DFT results

Formula; Symmetry; Case; observed; Theory; Remark; Result
As4Ba3Cd2Cu2; P-3m1; -; -; HSE06; without LO-TO splitting; highest phonon wavenumber at q = 0 (without LO–TO splitting) 174 1/cm
Be3MgN6P2; P1; -; -; r2SCAN; -; K0 211 GPa
ScSr2; R-3m; -; -; AM05; -; theoretical band gap 0.00 eV
BiH4MoSr4; Cmmm; -; -; HSE06; doubtful: the cell and its end members may not have kept one structure; excess enthalpy over a mechanical mixture of I4/mmm Sr2BiH2 and I4/mmm Sr2MoH2 -46.81 meV atom⁻¹
Sr3CaCl8; I4/mmm; -; -; r2SCAN+D3(BJ)-ATM; doubtful; conduction-band effective mass 0.69 m0
As3Cd2PSn2; C2; -; -; LDA; doubtful: it includes the strain energy of another functional's geometry; enthalpy of formation -0.08 eV per atom
Rb4SSe; R-3m; constrained to the K4SSe lattice; -; HSE06; -; theoretical min. direct gap 3.460 eV
Cd4SSe2Te; P2/m; -; -; HSE06; -; lowest optical phonon frequency at Γ (imaginary shown as negative) -74.65 1/cm
Al3AsBi3In; Amm2; -; -; HSE06; -; average volume per atom 30.8 Å³ per atom
Br5MoNa2O; I4mm; -; -; LDA; not the ground state; net magnetization 0.11 μB per atom
N5Nb2Ru2Ta; P3m1; -; -; PBEsol; -; enthalpy of formation -0.42 eV per atom
Sr2CaAu3Si6; C2/m; on the lattice of Sr2CaPd3Si6; -; PBEsol; -; lowest optical phonon frequency at Γ (imaginary shown as negative) 53.49 1/cm
GdHS; P63/mmc; -; -; PET-OMat-S (machine-learned potential); -; K0 93 GPa
In4NPAs2; P-42m; -; -; HSE06; -; ΘD (elastic) 280.8 K
BeCN2; I-4m2; -; -; LDA; -; "G_Hill 34.01 GPa; Young's modulus (Voigt–Reuss–Hill average) 93.96 GPa; elastic constant C11 226.0 GPa; elastic constant C12 10.14 GPa; elastic constant C13 90.81 GPa"
Heusler Pd2ScSn; Fm-3m; -; electron–phonon coupling constant 0.52 (polycrystal, by McMillan's formula, inverted McMillan formula from Tc and the Debye temperature); PBEsol; -; "electron-phonon coupling parameter 0.790; electronic mean free path at T = 300 K 3.406 nm"
AgHfMgZr; P4mm; -; -; r2SCAN; -; "density of states N(E) averaged over approximately EF ± 0.2 eV 0.407 states/eV per atom; average Fermi velocity 4.908 10⁵ m/s; direction-averaged ωp 3.936 eV; bare in-plane plasma frequency ωp,ab 4.001 eV; intraband plasma energy for polarisation parallel to the c axis 3.802 eV; orientation-averaged ρλ product 19.81 10⁻¹⁶ Ω m²"
AlPt5; P4/mmm; -; -; PBEsol; -; "elastic constant C33 331.1 GPa; elastic constant C44 83.21 GPa; direction-averaged ωp 6.129 eV; bare in-plane plasma frequency ωp,ab 6.772 eV; orientation-averaged ρλ product 6.966 10⁻¹⁶ Ω m²; ab-plane ρ × λ 5.862 10⁻¹⁶ Ω m²"
MgCu2Cd; Fm-3m; -; -; MS2; -; "density of states N(E) averaged over approximately EF ± 0.2 eV 0.266 states/eV per atom; average Fermi velocity 12.62 10⁵ m/s"
NiN (nickel mononitride); F-43m; -; -; SCAN; -; average volume per atom 9.8 Å³ per atom
Cs2Te5; C2/m; -; -; HSE06; -; theoretical min. direct gap 1.330 eV
MoRuHg; I4mm; -; -; r2SCAN; -; average volume per atom 16.7 Å³ per atom
Mg2LaPd2; Fmmm; -; -; PET-MAD-S 1.6 (machine-learned potential); -; average volume per atom 21.4 Å³ per atom
CuPdScY; F-43m; -; -; HSE06; -; enthalpy of formation -0.63 eV per atom